First-principles data

RuAsTe in P2₁/c / the RPA on the bulk modulus (on r2SCAN's orbitals) / RPA bulk modulus 135 GPa
Ti₂InC in P6₃/mmc / the RPA on the bulk modulus (on r2SCAN's orbitals) / RPA bulk modulus 134 GPa [measured: bulk modulus = 148 GPa (211 MAX phase, hexagonal, powder, 300 K, high-pressure synchrotron XRD in DAC)]
V₆CoNi in Pm-3 / the RPA on the bulk modulus (on r2SCAN's orbitals) / RPA bulk modulus 194 GPa
stannite Cu2CdSiTe4 in I-42m / the RPA on the bulk modulus (on r2SCAN's orbitals) / RPA bulk modulus 57 GPa